Computed values

At the BEEF-vdW level, a neutral vacancy on the gold sublattice (VAu) (next to 5 Au, 4 In and 1 Sn) in monoclinic Au$_{6}$In$_{2}$Sn (C2/m) (supercell of 27 atoms) shows a near-Fermi-level density of states (DOS, window half-width ≈ 0.4 eV) of 0.330 states/eV per atom.
According to DFT (LDA), Fe3Ge (Pm-3m) has a near-Fermi-level density of states (DOS, window half-width ≈ 0.4 eV) of 1.127 states/eV per atom, a spin polarisation in the vicinity of the Fermi level of -48.34 % and a largest atomic spin magnetic moment of 1.895 μ_B. Experimentally, it has an ordered moment of 2.2 μB (for Fe, by magnetisation measurements).
At the GFN1-xTB (tight binding) level, TaTi5O12 (C2/m) shows a near-Fermi-level density of states (DOS, window half-width ≈ 0.4 eV) of 0.610 states/eV per atom.
According to vdW-DF2, tetragonal Fe$_{7}$Co (P4/mmm) has a near-Fermi-level density of states (DOS, window half-width ≈ 0.4 eV) of 0.953 states/eV per atom, a spin polarisation in the vicinity of the Fermi level of 13.19 % and a largest atomic spin magnetic moment of 2.452 μ_B.
At the DFT-PBEsol level, a neutral Xe interstitial in FeCo2Al4 (I4/mmm) (28-atom cell) shows a near-Fermi-level density of states (DOS, window half-width ≈ 0.4 eV) of 0.546 states/eV per atom, a net magnetic moment of the simulation cell (spin only) of 0.000 μ_B and a largest atomic spin magnetic moment of 0.000 μ_B.
According to r2SCAN+D3(BJ)+SOC, neutral interstitial silicon (Si$_\text{i}$) in hexagonal BaPd$_{6}$Si$_{4}$ (P$\bar{6}$m2) (supercell of 33 atoms) has a near-Fermi-level density of states (DOS, window half-width ≈ 0.4 eV) of 0.375 states/eV per atom.
At the BLYP level, silicon on the bismuth site (SiBi) (site 2 of 2) in rhombohedral LiIrBi$_{2}$O$_{6}$ (R3) (1 in every 6 substituted) shows a near-Fermi-level density of states (DOS, window half-width ≈ 0.4 eV) of 0.442 states/eV per atom.
According to r2SCAN-L, a neutral palladium-on-nickel antisite (PdNi) in rhombohedral PdNi$_{3}$GeSi$_{3}$ (R3) (supercell of 32 atoms) (remark: doubtful: the average over energy may be far from the value at the Fermi level itself, and can even change the other way) has a near-Fermi-level density of states (DOS, window half-width ≈ 0.4 eV) of 0.393 states/eV per atom.
At the MS-B86bl level, niobium on the tantalum site (NbTa) (site 2 of 3) in monoclinic Li$_{2}$Ta$_{3}$N$_{5}$ (C2/m) (Nb doping level: 16.7%) shows a near-Fermi-level density of states (DOS, window half-width ≈ 0.4 eV) of 0.153 states/eV per atom.
At the r2SCAN+SOC level, a neutral Au interstitial in BaAuIn3 (I4mm) (25-atom cell) shows a near-Fermi-level density of states (DOS, window half-width ≈ 0.4 eV) of 0.371 states/eV per atom.
At the DFT (r2SCAN) level, yttrium on the calcium site (YCa) in hexagonal CaCu$_{2}$Zn$_{3}$ (P6/mmm) (1 in every 6 substituted) shows a near-Fermi-level density of states (DOS, window half-width ≈ 0.4 eV) of 0.431 states/eV per atom.
At the MGGAC level, neutral interstitial lanthanum (La$_\text{i}$) in tetragonal Mg$_{4}$La$_{3}$ (I4/mmm) (supercell of 35 atoms) shows a near-Fermi-level density of states (DOS, window half-width ≈ 0.4 eV) of 0.811 states/eV per atom.